{"compound": "(001) tetragonal LaPa3N4 surface", "space_group": "No. 129", "method": "r2SCAN", "surface energy σ [J/m2]": 0.30}
{"compound": "tetragonal Ga2AlN3", "space_group": "No. 115", "method": "HSE06", "computed minimum direct band gap [eV]": 3.20, "computed Eg (with SOC) [eV]": 3.19, "observed": "Ga2AlN3 (alloy, P63mc): band gap = 4.09 eV (film, photoluminescence peak)"}
{"compound": "(100) orthorhombic strontium scandate surface", "space_group": "No. 62", "method": "r2SCAN", "ionization potential [eV]": 3.51}
{"compound": "tetragonal K2SrTh4Mg6P6N4S", "space_group": "No. 139", "method": "r2SCAN+rVV10", "net magnetization [Bohr magnetons per atom]": 0.00}
{"compound": "orthorhombic Na3CuO2", "space_group": "No. 72", "method": "r2SCAN", "shear modulus G [GPa]": 32, "modulus of elasticity [GPa]": 81}
{"compound": "trigonal barium borophosphate", "space_group": "No. 152", "method": "HSE06", "computed minimum direct band gap [eV]": 7.53}
{"compound": "tetragonal Ba2CuTeO6", "space_group": "No. 139", "method": "HSE06", "computed minimum direct band gap [eV]": 3.21, "density [g/cm³]": 6.87, "decomposition energy (negative if stable) [meV/atom]": 9}
{"compound": "(001) monoclinic Mn3Pd6Pb surface", "space_group": "No. 12", "method": "r2SCAN", "non-dissociative H2S adsorption energy with the r2SCAN functional [eV]": -0.28}
{"compound": "Ca2AlNbO6", "space_group": "P21/c", "method": "HSE06", "computed minimum direct band gap [eV]": 5.17, "computed Eg (with SOC) [eV]": 5.09}
{"compound": "monoclinic KCuZrS3", "space_group": "No. 11", "method": "the study of doping limits (r2SCAN, against HSE06's band edges)", "p-type doping limit above the VBM [eV]": -0.66, "E_CBM − E_pin for n-type doping [eV]": -0.25}
{"compound": "monoclinic Cu3Mg2SbO6", "space_group": "No. 12", "method": "r2SCAN", "ΔHf [eV atom⁻¹]": -1.71}
{"compound": "TiO2", "space_group": "Pbcn", "method": "r2SCAN", "bulk modulus B0 [GPa]": 224, "observed": "TiO2 (rutile, P42/mnm): bulk modulus = 222 GPa (K' fixed at 4, high-pressure X-ray diffraction)"}
{"compound": "orthorhombic InAl2As3", "space_group": "No. 36", "method": "r2SCAN, without spin-orbit coupling, averaged at 300 K, over all directions", "mean hole effective mass mh* [m0]": 0.75}
{"compound": "orthorhombic Li2Te·2H2O", "space_group": "No. 65", "method": "HSE06", "computed band gap [eV]": 3.57}
{"compound": "(0001) trigonal Ni2GaSb2 surface", "space_group": "No. 164", "system": "spin-paired calculation", "method": "r2SCAN", "work function φ [eV]": 4.58}
{"compound": "VTe2", "space_group": "C2/m", "system": "(001) surface", "method": "r2SCAN+rVV10", "surface energy σ [J/m2]": 0.20}